Computed values

cubic Cr2NiO4 (#227) by HSEsol => isotropic modulus of rigidity 67.4 GPa, effective isotropic Young modulus Y 182 GPa, isotropic transverse contraction ratio 0.351
tetragonal CdP2Si (#122) by PBEsol => isotropic modulus of rigidity 40.4 GPa, effective isotropic Young modulus Y 104 GPa, isotropic transverse contraction ratio 0.290, C11 124 GPa, C12 61.2 GPa, C13 66.9 GPa
ScAlO3 perovskite (Pnma) by revTPSS => isotropic modulus of rigidity 126 GPa, effective isotropic Young modulus Y 316 GPa, isotropic transverse contraction ratio 0.258, C11 436 GPa, C12 152 GPa, C13 136 GPa; vs measured: shear modulus = 140 GPa (perovskite, isotropic aggregate)
cubic B6Nd (#221) by AM05 => isotropic modulus of rigidity 109 GPa, effective isotropic Young modulus Y 273 GPa, isotropic transverse contraction ratio 0.248, C11 480 GPa, C12 30.4 GPa, C13 30.4 GPa; vs measured: C11 = 469 GPa (single crystal, 200 K, ultrasonic), C12 = 73 GPa (single crystal, 200 K, ultrasonic)
alpha-Si2W by SCAN => isotropic modulus of rigidity 199 GPa, effective isotropic Young modulus Y 465 GPa, isotropic transverse contraction ratio 0.170, C11 454 GPa, C12 118 GPa, C13 99.6 GPa; vs measured: shear modulus = 204 GPa, Young's modulus = 468 GPa, Poisson's ratio = 0.14, C11 = 442.8 GPa, C12 = 121.7 GPa, C13 = 81 GPa
sillenite-type Bi12GeO20 by BEEF-vdW => isotropic modulus of rigidity 27.7 GPa, effective isotropic Young modulus Y 69.8 GPa, isotropic transverse contraction ratio 0.262, C11 102 GPa, C12 22.2 GPa, C13 22.2 GPa; vs measured: shear modulus = 34.95 GPa (cubic, single crystal, 295 K, Hill average of single-crystal constants, adiabatic, resonance), Young's modulus = 82 GPa, Poisson's ratio = 0.28, C11 = 128 GPa (point group 23, single crystal), C12 = 30.5 GPa (point group 23, single crystal)
cubic BH4Rb (#216) by PBE+D3 => isotropic modulus of rigidity 8.33 GPa, effective isotropic Young modulus Y 21.0 GPa, isotropic transverse contraction ratio 0.257, C11 35.5 GPa, C12 3.8 GPa, C13 3.8 GPa
chalcopyrite AlCuS2 by BLYP => isotropic modulus of rigidity 36.0 GPa, effective isotropic Young modulus Y 91.8 GPa, isotropic transverse contraction ratio 0.276, C11 97.4 GPa, C12 50.7 GPa, C13 54.3 GPa
rutile F2Ni by HSE06 => isotropic modulus of rigidity 46.5 GPa, effective isotropic Young modulus Y 123 GPa, isotropic transverse contraction ratio 0.326, C11 144 GPa, C12 105 GPa, C13 88.7 GPa; vs measured: shear modulus = 45.9 GPa, Poisson's ratio = 0.331 (rutile, 300 K, Hill average from single-crystal elastic constants, ultrasonic pulse), C11 = 145 GPa (300 K, ultrasonic pulse superposition), C12 = 110.4 GPa (300 K, ultrasonic pulse superposition), C13 = 90.9 GPa (300 K, ultrasonic pulse superposition)
cubic CeSn3 (#221) by BLYP => isotropic modulus of rigidity 20.1 GPa, effective isotropic Young modulus Y 52.4 GPa, isotropic transverse contraction ratio 0.305, C11 64.3 GPa, C12 34.9 GPa, C13 34.9 GPa; vs measured: Young's modulus = 69 GPa (nanoindentation), C11 = 81 GPa
rhombohedral B4C (R-3m) by PBE+D3 => isotropic modulus of rigidity 178 GPa, effective isotropic Young modulus Y 426 GPa, isotropic transverse contraction ratio 0.194, C11 509 GPa, C12 121 GPa, C13 74.6 GPa; vs measured: shear modulus = 190 GPa (300 K), Young's modulus = 450 GPa (technical ceramic), Poisson's ratio = 0.17 (ceramic, hot pressed)
B1 CTa by optB88-vdW => isotropic modulus of rigidity 217 GPa, effective isotropic Young modulus Y 533 GPa, isotropic transverse contraction ratio 0.228, C11 724 GPa, C12 127 GPa, C13 127 GPa; vs measured: shear modulus = 216 GPa (room-temperature experiment of Brown et al. 1966), Young's modulus = 560 GPa, Poisson's ratio = 0.25, C11 = 595 GPa (B1, single crystal, ultrasonics), C12 = 150 GPa (B1, single crystal, neutron data)
hexagonal Be (#194) by revPBE+D3 => isotropic modulus of rigidity 190 GPa, effective isotropic Young modulus Y 393 GPa, isotropic transverse contraction ratio 0.0328, C11 371 GPa, C12 32.6 GPa, C13 -1.3 GPa; vs measured: shear modulus = 147 GPa, Young's modulus = 293 GPa (polycrystal, commercial sheet), Poisson's ratio = 0.08 (I-70A commercial grade), C11 = 292 GPa (hcp, 298 K), C12 = 26.7 GPa (hcp, single crystal, 298 K), C13 = 14 GPa (hcp, single crystal)
rhombohedral Cr2O3 (#167) by PBEsol => isotropic modulus of rigidity 97.0 GPa, effective isotropic Young modulus Y 254 GPa, isotropic transverse contraction ratio 0.308, C11 306 GPa, C12 139 GPa, C13 192 GPa; vs measured: shear modulus = 123.2 GPa (eskolaite, single crystal, 298 K, isotropic average), Young's modulus = 283 GPa (bulk oxide), Poisson's ratio = 0.266 (isotropic average of measured elastic constants), C11 = 374 GPa (single crystal), C12 = 148 GPa (eskolaite, 298 K), C13 = 175 GPa (single crystal)
ZrSiO4 (I41/amd) by vdW-DF2 => isotropic modulus of rigidity 95.6 GPa, effective isotropic Young modulus Y 246 GPa, isotropic transverse contraction ratio 0.289, C11 363 GPa, C12 51.4 GPa, C13 133 GPa; vs measured: shear modulus = 109 GPa (zircon, single crystal, 298 K, isotropic average, nonmetamict), Young's modulus = 165 GPa (zircon, ceramic, 298 K), Poisson's ratio = 0.25 (zircon, 298 K), C11 = 431.4 GPa (zircon, 293 K, resonant ultrasound spectroscopy), C12 = 70.3 GPa (zircon, single crystal, set iii of three), C13 = 154.2 GPa (zircon, single crystal, set ii of three)
rock-salt NZr (#225) by BLYP => isotropic modulus of rigidity 136 GPa, effective isotropic Young modulus Y 341 GPa, isotropic transverse contraction ratio 0.255, C11 471 GPa, C12 112 GPa, C13 112 GPa; vs measured: shear modulus = 160 GPa, Young's modulus = 510 GPa (fcc), Poisson's ratio = 0.25, C11 = 471 GPa (rock salt), C12 = 88 GPa (295 K, neutron scattering)